First-principles data

compound & symmetry & case & method & remark & result & experimental value \\
\hline
Li2MgSi & P-43m & neutral Li vacancy (site 2 of 3), 32-atom cell, from the pure elements & PET-OMAD-S (machine-learned potential) & - & E$_{form}$ 0.66 eV & - \\
CaGe (0 0 1) surface & Cmcm & 15.7 Å thick & DFT-PBE & - & WF 3.29 eV & - \\
CsKSnCl$_{6}$ & F-43m & - & GW (G0W0 from PBEsol) & - & calculated band-gap energy 5.00 eV & - \\
SiSn & P3m1 & - & DFT-PBEsol & - & density of states within about 0.4 eV of the Fermi energy 0.159 states/eV per atom & - \\
BaCa$_{3}$F$_{4}$Cl$_{4}$ & I4mm & - & DFT-r2SCAN & - & v$_{t}$ (polycrystal) 2.487 km s⁻¹; Θ$_{D}$ (elastic) 310.6 K & - \\
Be$_{2}$MnCo (1 1 0) surface & Fm-3m & 3.7 Å thick & DFT-PBEsol & - & WF 4.69 eV & - \\
cubic CdTe & - & I on the Te site (I$_{\mathrm{Te}}$), 1 out of 16 & DFT-r2SCAN & - & lattice parameter along the a axis 6.595 Å; mean dopant–neighbour distance over the 4 closest atoms 3.094 Å; ΔV/V (per-atom volumes) 1.727 % & - \\
Ge$_{3}$C (11-20) surface & P-6m2 & 7.3 Å thick & revPBE & doubtful: it includes the strain energy of another functional's geometry & surface energy γ -0.18 J/m^2 & - \\
Ni$_{3}$Sn$_{4}$ (0 0 1) surface & C2/m & 10.0 Å thick & DFT (LDA) & doubtful: it includes the strain energy of another functional's geometry & surface energy γ 1.32 J/m^2 & - \\
PtSnS & P213 & As substituting for S, 1 in 8 & DFT-PBEsol & - & lattice parameter along the a axis 6.126 Å; mean dopant–neighbour distance over the 4 closest atoms 2.519 Å; ΔV/V (per-atom volumes) 0.804 % & - \\
MgSnSb2 & R3m & B substituting for Sn, 1 in 7 & WC & - & density of states within about 0.4 eV of the Fermi energy 0.300 states/eV per atom & - \\
Sc$_{3}$GaN$_{4}$ & R-3m & Ge on the Ga site (Ge$_{\mathrm{Ga}}$), 1 out of 4 & MACE-MPA-0 (machine-learned potential) & - & substitution energy E$_{sub}$ 1.06 eV & - \\
HgS & P63mc & (10-10) surface, 3.6 Å film & DFT-PBEsol & - & IP 5.08 eV & HgS (phase not stated): ionisation energy = 5.9 eV (photoelectric threshold) \\
Cs3Rb5O4 & Cm & - & DFT-PBEsol & - & calculated band-gap energy 0.49 eV & - \\
InGa$_{5}$Te$_{6}$ & Cm & - & DFT-HSE06 & - & calculated band-gap energy 1.31 eV & - \\
Sc$_{3}$AlInN$_{5}$ & Cmcm & - & DFT-PBE & - & mixing energy relative to Sc$_{3}$In$_{2}$N$_{5}$ and Sc$_{3}$Al$_{2}$N$_{5}$ in the I4/mmm structure 11.23 meV atom⁻¹ & - \\
2H-GaAs (10-10) surface & - & 14.0 Å thick & bond-order (force field) & - & surface energy γ 0.94 J/m^2 & GaAs (F-43m): surface energy = 0.73 J/m² (single crystal, (110) face, indentation bend fracture) \\
Fe4Ni & - & (100) film, about 12 Å thick ({211} on the underlying cubic axes), with Ru for the outermost Fe & DFT-PBEsol & - & average nearest-neighbor distance 2.404 Å; z$_{max}$ − z$_{min}$ of the atomic positions 10.48 Å; shortest interatomic distance between a substituted site and the remainder of the film 2.421 Å & - \\
Ta10NbV & C2/m & - & DFT-r2SCAN & - & density of states within about 0.4 eV of the Fermi energy 1.276 states/eV per atom; mixing energy relative to Ta$_{5}$Nb and Ta$_{5}$V in the P2/m structure 2.184 meV atom⁻¹ & - \\
In$_{2}$GaAlSb$_{4}$ & P1 & neutral Al vacancy (V$_{\mathrm{Al}}$), 32-atom host supercell, chemical potentials taken from the elemental phases & AM05 & doubtful: it includes the strain energy of another functional's geometry & E$_{form}$ 2.32 eV & - \\
WMoN2 & P63/mmc & neutral Mo-on-W antisite, 32-atom cell & optB86b-vdW & - & density of states within about 0.4 eV of the Fermi energy 0.426 states/eV per atom & - \\
HfZrCu$_{2}$Si$_{4}$ & P4mm & Ge on the Si site (Ge$_{\mathrm{Si}}$) (site 1 of 3), 1 out of 16 & DFT-PBE & - & substitution energy E$_{sub}$ 0.19 eV & - \\
CuPt-ordered InAlP$_{2}$ (11-20) surface & R3m & 8.1 Å thick & DFT-PBEsol & doubtful: it includes the strain energy of another functional's geometry & surface energy γ 0.77 J/m^2 & - \\
Hf$_{2}$TiVO$_{8}$ & Cm & - & DFT-PBE & - & enthalpy of formation -3.09 eV/atom & - \\
TaVO$_{5}$ (0 1 0) surface & P2$_{1}$/m & 7.4 Å thick & PET-OMAD-S (machine-learned potential) & - & surface energy γ 0.57 J/m^2 & - \\
HfTi$_{2}$NbN$_{4}$ & P-1 & neutral Ti-on-Nb antisite defect (Ti$_{\mathrm{Nb}}$), 32-atom host supercell, chemical potentials taken from the elemental phases & DFT-r2SCAN & - & E$_{form}$ -1.46 eV & - \\
CuAl3 & Pm-3m & - & PET-OMat-S (machine-learned potential) & - & enthalpy of formation -0.03 eV/atom & - \\
Ta$_{2}$VC$_{3}$ & P-3m1 & neutral interstitial H (H$_{\mathrm{i}}$), 24-atom host supercell, chemical potentials taken from the elemental phases & SevenNet-l3i5 (machine-learned potential) & - & E$_{form}$ 1.13 eV & - \\
Mg$_{2}$CdAg$_{3}$ & P-3m1 & - & DFT-PBE & - & density of states within about 0.4 eV of the Fermi energy 0.277 states/eV per atom; highest phonon frequency at q = 0 for the cell used in the calculation 217.4 1/cm; orientationally averaged unscreened plasma frequency 7.739 eV; Drude plasma frequency for light polarized in the basal plane 7.806 eV; c-axis unscreened plasma energy 7.603 eV; mean ρ$_{0}$ × λ over crystal directions 10.37 10⁻¹⁶ Ω m² & - \\
orthorhombic GeS & Pnma & sheet, 5 layers & rev-vdW-DF2 & - & IP 5.06 eV & GeS (orthorhombic layered, Pnma): ionisation energy = 5.74 eV (XPS) \\
zinc-blende ZnS (1 1 0) surface & - & 13.3 Å thick & RPBE & - & electron affinity (EA) 3.46 eV & electron affinity = 3.8 eV ((110) face, photoemission ionisation energy minus band gap) \\
Hf$_{2}$Ti$_{3}$C$_{5}$ & R-3m & W on the Ti site (W$_{\mathrm{Ti}}$) (site 2 of 2), dopant: W, 16.7% & DFT-PBE & - & density of states within about 0.4 eV of the Fermi energy 0.204 states/eV per atom & - \\